formula, space group, case, method, remark, result, expt.
Nb5GaB2, I4/mcm, (001) surface, r2SCAN, -, workfunction 4.62 eV, -
BaNi2(AsO4)2, R-3, -, r2SCAN+U, -, density 5.26 g cm⁻³; signed distance to the hull of all other phases (positive above) -30 meV atom⁻¹, -
Sr2LiGe3, #69, -, "r2SCAN+rVV10, from the Fermi surface", -, mean plasma frequency 1.33 eV, -
Sc5GeTe4, #12, -, r2SCAN+rVV10, -, E_form -1.30 eV/atom, -
AgAsS, #62, -, HSE06, -, calculated minimum vertical gap between the valence and conduction bands 0.76 eV, -
Er4Pb2C, I4/mmm, -, r2SCAN, -, E_form -0.76 eV/atom, -
GaAl3, Pm-3m, -, r2SCAN+rVV10, -, shear modulus μ 24 GPa; Young's modulus E 66 GPa, -
Co2Fe7Lu3, #166, -, "r2SCAN+DMFT at 600 K with a fixed double counting, paramagnetic, with an assumed rate for phonons", -, electrical resistivity at 600 K from dynamical mean-field theory 100 micro-ohm cm, -
Na3Mn2Cl8, P-1, -, r2SCAN+U+rVV10, -, E_form -1.71 eV/atom, -
Nb13Pd3, Amm2, (001) surface, r2SCAN, -, E_surf 2.24 J m-2, -
B2 AlSc, #221, (210) facet, r2SCAN, -, workfunction 3.68 eV, -
CsMo6Se7, R-3, (10-11) surface, r2SCAN, -, workfunction 4.46 eV, -
ν-DyBO3, P-1, -, r2SCAN, -, shear modulus μ 61 GPa; Young's modulus E 154 GPa, -
GaAuSe2, #9, -, rev-vdW-DF2, -, magnetization M 0.00 μB per atom, -
AlGa2As3, #119, -, HSE06, -, "lattice contribution to the a-axis thermal conductivity at 300 K (HSE06 + BTE) 40.25 W/mK; bb component of the lattice thermal conductivity tensor at 300 K (BTE with HSE06 force constants) 40.25 W/mK; lattice thermal conductivity along the c axis at 300 K (BTE, HSE06) 29.38 W/mK; Λ_50 at 300 K (phonon BTE, HSE06) 391.6 nm; directionally averaged lattice thermal conductivity κ_L of the isotopically pure crystal at 300 K from the HSE06 phonon BTE 37.23 W/mK; 4-phonon scattering normalised by total scattering for heat-transporting modes at 300 K (phonon Boltzmann equation, HSE06 hybrid DFT) 9.5 %", -
dicobalt boride (Co2B), #140, -, r2SCAN, -, magnetization M 0.89 μB per atom, saturation moment per atom = 0.507 μB (printed per 3d atom)
La3Al5O12, Ia-3d, "temperature: 300, grain: 20, mass of: La, mass: 45.0", "Boltzmann equation in r2SCAN, with La's mass set to 45", -, "relative coherence contribution to the lattice thermal conductivity at 300 K (BTE, r2SCAN, one element's mass changed) 16.36 %; four-phonon contribution to the total scattering rate of heat-carrying phonons at 300 K with one element's mass modified (BTE, r2SCAN) 2.1 %; phonon mean free path at 50% cumulative lattice thermal conductivity at 300 K (BTE, r2SCAN, one element's mass changed) 66.5 nm; κ_L along a at 300 K (BTE, r2SCAN, one element's mass modified) 8.96 W/mK; κ_l,b (300 K, BTE, r2SCAN, mass substitution on one element) 8.96 W/mK; phonon thermal conductivity in the c direction at 300 K from the BTE with r2SCAN force constants and one element assigned a different mass 8.96 W/mK", -
Al5Cu5Sr2, #65, (110) facet, r2SCAN, -, E_surf 1.06 J m-2, -
WSc2C2, #15, (11-1) facet, r2SCAN, -, E_surf 2.16 J m-2, -
Ce3Pt3Sb4, I-43d, "temperature: 600, carriers: electrons, doping: 19", "AMSET, without screening, in r2SCAN with spin-orbit coupling", -, AMSET-calculated electron mobility μ_e at 600 K 0.0 cm2/V·s; Seebeck coefficient calculated with AMSET at 600 K and an electron concentration of 10¹⁹ cm⁻³ 345 uV/K, -
InNi2BiO6, #146, -, r2SCAN, -, max. atomic moment 1.59 Bohr magnetons; magnetisation μ_0M 0.00 T; absolute spin polarisation at the Fermi level 17 %; energy by which FM order is favored over the best competing order -69 meV per magnetic atom, -
Si2BP, #122, "temperature: 900, bands: hse06, carriers: electrons, doping: 19", "strained cells' levels (r2SCAN, without spin-orbit coupling)", -, electron DP constant 3.1 eV, -
ZnCa2Si, #38, spin-orbit: if heavy, "phonons alone in r2SCAN, at 300 K", -, "phonon-limited electrical resistivity at 300 K (r2SCAN, including any spin-orbit correction) 34.56 micro-ohm cm; r2SCAN electron mean free path at 300 K, including any spin-orbit correction 8.9 nm", -
Ni3Na2O5, #2, -, "Meep, on r2SCAN+U with the gap of HSE06", -, ER of the wire-grid polarizer (WGP) at 248 nm 25.4 dB; transmission of the wire grid at 248 nm 47 %, -
Y2SnSe, I41/amd, -, Boltzmann equation in r2SCAN+rVV10, "without scattering by electrons; metallic, and in good metals electrons carry most of the heat; the lattice part leaves out scattering by electrons, so may be too high", "κ_L,max/κ_L,min at 300 K (r2SCAN, BTE) 1.57; lowest directional κ_L at 300 K (r2SCAN, phonon BTE) 9.94 W/mK; direction-averaged lattice thermal conductivity κ_L at 300 K from dispersion-corrected r2SCAN 13.69 W/mK", -
K12Rb2Se7, #148, -, r2SCAN, -, density 2.44 g cm⁻³; signed distance to the hull of all other phases (positive above) 6 meV atom⁻¹; energy of cohesion 2.69 eV/atom, -
Ga2Mn6C, #225, -, r2SCAN, -, r2SCAN full-QHA average linear CTE at 300 K 13.3 ppm/°C; r²SCAN fraction of the positive part of CTE(300 K) compensated by modes with γ_i < 0 0.00 %, -
InAsSe, C2/m, -, r2SCAN+rVV10, -, shear modulus μ 15 GPa; Young's modulus E 39 GPa, -
Zr2SiSb3, #115, -, r2SCAN, -, shear modulus μ 62 GPa; Young's modulus E 154 GPa, -
calcium metaniobate (CaNb2O6), #60, -, Boltzmann equation in the hybrid HSE06, -, "relative coherence contribution to the lattice thermal conductivity at 300 K (BTE, HSE06) 15.31 %; ratio of the largest to the smallest principal lattice thermal conductivity at 300 K calculated with the HSE06 hybrid functional 1.95; lowest principal lattice thermal conductivity κ_lat at T = 300 K with the HSE06 hybrid functional 2.86 W/mK; HSE06 average phonon linewidth-to-frequency ratio at 300 K 2.1 %; average κ_L at 300 K (HSE06, BTE) 3.79 W/mK", -
orthorhombic Ag2SO4, Fddd, -, r2SCANh, -, cell volume per atom 13.7 Å³/atom, volume = 13.40 Å³/atom (diffraction)
WAs2, C2/m, -, r2SCAN, -, electron-phonon resistivity at 300 K 66.5 micro-ohm cm, -